DFT results

tetragonal Mo2B; r2SCAN+SOC; average volume per atom 12.1 Å³/atom; vs experiment: volume = 12.15 Å³/atom (diffraction)
tetragonal LaCoGa2Bi (P4/mmm); DFT-LDA; average volume per atom 21.3 Å³/atom
monoclinic SrNiCuAu (Pm), 1 + 1 superlattice; PET-OMat-S (machine-learned potential); average volume per atom 21.3 Å³/atom
monoclinic AgInSeS (Pc), 2 + 2 superlattice; MACE-MPA-0 (machine-learned potential); average volume per atom 27.3 Å³/atom
hexagonal ordered Hf0.5Zr0.5B2 (P6/mmm), 1 + 1 superlattice; PET-OMat-S (machine-learned potential); average volume per atom 10.1 Å³/atom
PtAuAl (Cmme), 2 + 2 superlattice; r²SCAN; average volume per atom 15.5 Å³/atom
SrHgBi (P63mc); r²SCAN (remark: doubtful); average volume per atom 32.5 Å³/atom
trigonal Sr2MgH6 (P-3m1); GGA-PBEsol; average volume per atom 11.7 Å³/atom
ZrTiSi4 (C2/m), 2 + 2 superlattice; r²SCAN; average volume per atom 15.5 Å³/atom
Hf2ZrScNb4 (Cmm2), 1 + 1 superlattice; vdW-DF2; average volume per atom 21.5 Å³/atom
Mg2LiY (P4/mmm), 2 + 2 superlattice; MACE-MPA-0 (machine-learned potential); average volume per atom 24.3 Å³/atom
LiSmSe2 (R-3m); r²SCAN; average volume per atom 24.3 Å³/atom